We ran DFT (PBEsol) on WMo2N3 (space group P-6m2) and found that its unit-cell edge length a is 2.826 Å, its cell parameter along the c axis is 17.04 Å, its mass density is 11.77 g/cm3, its average distance from each atom to its closest neighbor is 2.156 Å, its minimum first-shell distance around Mo is 2.150 Å and its distance from molybdenum to the furthest atom in its first coordination sphere is 2.177 Å.
We ran r2SCAN meta-GGA on ordered Cd₀.₅Zn₀.₅Te (space group #156) ((0001) plane strained biaxially by +2%) and found that its volume is 33 Å^3/atom.
When ordered Sn₀.₂₅Si₀.₇₅O₂ (space group #5) is calculated with DFT (PBE), the theoretical band-gap energy is 3.0 eV.
We ran DFT (PBE) on C₂SiTi (space group #156) (P3m1-type order, 38% pairs of dissimilar atoms) and found that its volume is 12 Å^3/atom.
When antimony telluride (space group #166) ((0001) plane strained biaxially by +2%) is calculated with CHGNet 0.3.0+D3(BJ) (machine-learned potential) (remark: without LO-TO splitting), the top zone-centre optical mode is 123 cm⁻¹. Experiment gives unstrained Sb2Te3 (rhombohedral, R-3m) a highest zone-centre phonon of 165 cm⁻¹ (Raman spectroscopy).
We ran TPSS on Pb2TiVO6 (space group P4/mmm) and found that its mean density of states in a window of roughly ±0.2 eV centred on E_F is 0.205 states/eV per atom, its spin polarisation in the vicinity of the Fermi level is 96.13 % and its largest atomic spin magnetic moment is 0.969 μ_B.
When Li2CuSb (space group Fm-3m) is calculated with vdW-DF-cx, the lowest optical phonon frequency at Γ (imaginary shown as negative) is 61.31 cm⁻¹.
When Mo9PtTiCu (space group P4mm) is calculated with DFT (PBEsol), the enthalpy of formation is 0.1 eV per atom.